Benchmark for KV2O4(IO3)3 (Ima2)

Volume. Calculations give 16.46 Å³/atom with BEEF-vdW, 14.95 Å³/atom with PBE+D3, 15.51 Å³/atom with PBE0, 15.09 Å³/atom with AM05, 14.88 Å³/atom with optB88-vdW, 15.54 Å³/atom with HSE06, 16.04 Å³/atom with PBE, 14.76 Å³/atom with rev-vdW-DF2, 14.53 Å³/atom with PBEsol, 16.42 Å³/atom with vdW-DF2, 13.61 Å³/atom with LDA, 14.57 Å³/atom with vdW-DF3-opt2, 15.1 Å³/atom with r2SCAN and 14.95 Å³/atom with r2SCAN0. Experiment gives 15.30 Å³/atom (293 K, diffraction).